Computed values

Compound  Space group  System  Theory  Remark  Result  measured
Cr7 Cs6 Te10  No. 38  -  r²SCAN  -  net spin moment 0.17 μB per atom  -
S2 Zr9  No. 14  (011) face  PBEsol  -  γ_surf 1.72 J/m2  -
Br1 Cl8 Na1 Ti2  No. 15  -  r2SCAN+U+rVV10  -  calculated minimum vertical gap between the valence and conduction bands 2.27 eV  -
Ruddlesden-Popper Ba2RuO4  -  -  r²SCAN  -  bulk modulus B 120 GPa  -
KTaO2  P63/mmc  (0001) surface  r²SCAN  may be polar  γ_surf 1.88 J/m2  -
NaSr2LuSi2O8  P21/c  -  r²SCAN  -  bulk modulus B 94 GPa  -
hexagonal Mn3Sn  No. 194  -  r²SCAN  -  maximum atomic magnetic moment μ_max 3.90 μB; spontaneous magnetization 0.00 T; absolute value of the spin polarization at EF 0.00 %; min(E_non-FM) − EFM -37 meV per magnetic atom  ordered moment = 2.54 μB (single crystal, for Mn, single-crystal neutron diffraction at 300 K)
Bi2 Cr1 Fe1 O6  No. 146  -  r²SCAN  with spin-orbit coupling  decomposition energy (negative if stable) 31 meV atom⁻¹  -
CaC2-type BaO2  -  -  G0W0@r2SCAN  -  calculated Eg^dir (G0W0, no excitonic effects) 4.72 eV  -
Ag1 Au1 Si1 Te4 Zn1  No. 82  -  HSE06+D3  -  enthalpy of formation -0.16 eV per atom  -
rutile NbO2  No. 136  (101) face  r²SCAN  -  γ_surf 1.05 J/m2  -
Cs2Cd2Te3  C2/c  -  r²SCAN  -  net spin moment 0.00 μB per atom  -
In5 S7  No. 12  -  G0W0@r2SCAN  -  Fermi-level band narrowing in r2SCAN-based single-shot GW -6 %; r2SCAN+G0W0 occupied QP bandwidth 1.03 eV; G0W0 quasiparticle weight at the Fermi level (r2SCAN starting point) 0.67  -
Nb2 Zr1  No. 194  -  r2SCAN+D4  -  elastic shear modulus 31 GPa; E-modulus 87 GPa  -
BiAsO4  P21/m  -  r2SCAN+rVV10  -  low-frequency dielectric constant 21.9  -
AuInSiTe4  C2  -  HSE06  -  calculated band gap 1.14 eV  -